At the rVV10 level, C$_6$H$_{10}$N$_2$O$_4$ in Ibam (at a pressure of 8 GPa) shows a directionally averaged hole effective mass (harmonic mean) of 6.177 mₑ.
According to DD-r2SCANH, β-InSe has a calculated minimum vertical band gap of 1.556 eV. Measurements on it find a band gap of 1.34 eV (12 K, photoluminescence).
At the HSE06 level, BaSrS2O8 in P-3m1 (remark: doubtful) shows a directionally averaged hole effective mass (harmonic mean) of 2.909 mₑ.
At the rev-vdW-DF2 level, HfMoSn2Se8 in C2/m (-2.25% biaxial strain in the (010) plane) shows an atomic volume of 24 A^3/atom.
According to HSE06, AuScSe$_2$ in P3m1 (remark: doubtful: it includes the strain energy of another functional's geometry) has an enthalpy of formation of -1.1 eV/atom.
According to PBEsol, inverse Heusler Ti2FeGa in F-43m (+2.4% uniaxial strain along [111]) has an atomic volume of 14 A^3/atom.
According to LDA (VWN), V2Ta2Mo3 in C2/m (on the lattice of V2W2Mo3) has a N(E) within ~0.2 eV of E$_F$ of 0.778 states/eV per atom.
According to r²SCAN, YIn$_2$As$_3$ in I4/mmm has a ρ of 6.308 g/cm³, a mean distance to the closest neighbouring atom of 2.841 angstrom, a length of lattice vector a of 4.051 angstrom, a unit cell dimension c of 17.43 angstrom and a ⟨d⟩ from the In site to its 6 NNs of 2.869 angstrom.